Task: estimate the PBEsol result for the (0 1 0) surface plane of Ta2WCN2 [No. 38] (slab thickness = 9.2 Å).
Answer: vacuum work function 4.51 eV

Task: estimate the PBEsol result for Ti2CO [No. 166].
Answer: length of lattice vector a 3.004 angstrom and c 15.02 angstrom

Q: What does PBE give for ordered Sn0.5Si0.5O2 [No. 65]?
A: The length of lattice vector a is 6.328 angstrom, the unit-cell parameter b is 6.506 angstrom, the c is 2.979 angstrom, the ρ_calc is 5.708 g/cc, the average nearest-neighbour interatomic distance is 1.854 angstrom and the minimum nearest-neighbour distance is 1.775 angstrom.

Q: What does revTPSS give for CuAu-ordered InGaSb2 [P-4m2]?
A: The mixing enthalpy with respect to F-43m InSb and F-43m GaSb is 16.50 meV per atom.

Task: estimate the PBE result for a substitutional Cu impurity (CuAu) in gold (sublattice concentration 1/27) (remark: doubtful).
Answer: DOS near E_F (about ±0.4 eV) 0.347 states/eV per atom

Task: estimate the PBEsol result for a neutral O vacancy (next to 2 Hf) in Ba3HfTi2O9 [Cmm2] (30-atom cell).
Answer: average outward breathing displacement of the defect's nearest neighbours 0.015 angstrom and maximum change in position of a host atom 0.056 angstrom

Q: What does SevenNet-l3i5 (machine-learned potential) give for the (100) surface of Sr2ScVO6 [I4/m] (8.3 Å film)?
A: The surface formation energy is 0.84 J/m2.

Q: What does PBEsol give for a substitutional Hg impurity at the Y site (HgY) in YAlN2 [No. 166] (sublattice concentration 1/7)?
A: The energy of substitution is 6.04 eV.

Task: estimate the r²SCAN result for neutral Cu on the Pt site (CuPt) in CoPtCu6 [No. 123] (32 atoms per supercell).
Answer: M_tot per cell 7.236 μB and highest spin magnetic moment among all atomic sites 1.860 μB

Q: What does LDA give for ordered W0.5Mo0.5Si2 [No. 74]?
A: The DOS near E_F (about ±0.4 eV) is 0.123 states/eV per atom.

Task: estimate the LDA result for the (11-20) surface plane of NiHgAl4 [No. 166] (slab thickness = 8.3 Å).
Answer: vacuum work function 4.32 eV

Q: What does PBEsol give for a neutral vacancy on the O sublattice (VO) (site 1 of 3) in BaSrTiO4 [No. 107] (pure-element reservoirs, 35-atom supercell)?
A: The E_form is 5.31 eV.

Task: estimate the r²SCAN result for Ca3GeO [No. 74].
Answer: cell volume per atom 20.9 Å3/atom
Experimentally, Ca3GeO (Pm-3m) has a volume of 21.14 Å³/atom (diffraction).

Task: estimate the SevenNet-0 (machine-learned potential) result for a substitutional Ge impurity at the As site (GeAs) (site 2 of 5) in In5GaPAs5 [No. 156] (sublattice concentration 1/15).
Answer: energy of substitution 0.67 eV

Task: estimate the r²SCAN result for the (1 1 0) surface plane of cubic magnesium stannide (slab thickness = 14.3 Å) (remark: doubtful: it includes the strain energy of another functional's geometry).
Answer: surface formation energy 0.68 J/m2

Task: estimate the PBEsol result for Ag3In2BiO6 [No. 12] (remark: doubtful: the cell and its end members may not have kept one structure).
Answer: mixing enthalpy with respect to R-3m AgInO2 and R-3m AgBiO2 -8.121 meV per atom

Q: What does r2SCAN+D4 give for the (0 0 1) surface plane of ZnSb2 [No. 205] (slab thickness = 6.6 Å) (remark: doubtful)?
A: The DOS near E_F (about ±0.2 eV) is 0.252 states/eV per atom.

Q: What does HSE06@PBE give for the (11-20) surface plane of lanthanum yttrium oxide [No. 164] (slab thickness = 5.7 Å)?
A: The electron affinity (EA) is 1.21 eV.

Q: What does PBEsol give for a neutral vacancy on the Cu sublattice (VCu) in a sheet of CuAl2S4 (28 atoms per supercell) (remark: doubtful: a reported test of magnetic order or of stability may not show what is said of it)?
A: The DOS near E_F (about ±0.4 eV) is 0.221 states/eV per atom.

Q: What does r²SCAN give for the (1 1 0) surface plane of tantalum arsenide [No. 109] (slab thickness = 7.3 Å)?
A: The vacuum work function is 4.21 eV.

Task: estimate the PBEsol result for a neutral C-on-Al antisite in Ta3AlC2 [P63/mmc] (48-atom cell).
Answer: DOS near E_F (about ±0.4 eV) 0.247 states/eV per atom

Task: estimate the r²SCAN result for TiSiGe [No. 13].
Answer: ΔE_f -0.45 eV/atom

Task: estimate the PBE result for a neutral Cu interstitial defect (Cu_i) in germanium (pure-element reservoirs, 32-atom supercell) (remark: doubtful: it includes the strain energy of another functional's geometry).
Answer: E_form 1.91 eV

Task: estimate the LDA result for ordered Hg0.8Zn0.2Te [No. 160] (remark: doubtful: it includes the strain energy of another functional's geometry).
Answer: ΔE_f -0.18 eV/atom

Task: estimate the HSEsol result for the (11-20) surface plane of CuPt-ordered Ga0.5Al0.5As (slab thickness = 6.1 Å).
Answer: electron affinity (EA) 4.77 eV

Task: estimate the SevenNet-l3i5 (machine-learned potential) result for a neutral In vacancy in CdZnIn4O8 [F-43m] (28-atom cell, from the pure elements).
Answer: E_form 8.03 eV

Q: What does r2SCAN+D3(BJ) give for a substitutional Sb impurity at the S site (SbS) (next to 3 Hf) in ordered Hf0.5Zr0.5S2 [No. 164] (sublattice concentration 1/16)?
A: The length of lattice vector a is 3.643 angstrom, the c is 11.98 angstrom, the average bond length at the dopant site (3 nearest neighbors) is 2.934 angstrom and the change in average atomic volume is 2.215 %.

Q: What does PBE+D3(BJ) give for the (1 1 0) surface plane of SnSSe [No. 74] (slab thickness = 8.0 Å)?
A: The electron affinity (EA) is 5.01 eV.

Q: What does PW91 give for the (1 1 0) surface plane of fluorite-type cobalt disilicide (slab thickness = 11.3 Å)?
A: The DOS near E_F (about ±0.2 eV) is 0.465 states/eV per atom.

Q: What does rVV10 give for MnFeNi [No. 156]?
A: The DOS near E_F (about ±0.4 eV) is 1.383 states/eV per atom.

Task: estimate the PET-OMat-S (machine-learned potential) result for the (0 1 0) surface plane of YGaAl2N4 [No. 12] (slab thickness = 6.1 Å).
Answer: surface formation energy 1.57 J/m2

Task: estimate the r²SCAN result for the (1 1 0) surface plane of TiNbRuAl2 [No. 107] (slab thickness = 6.5 Å).
Answer: vacuum work function 4.24 eV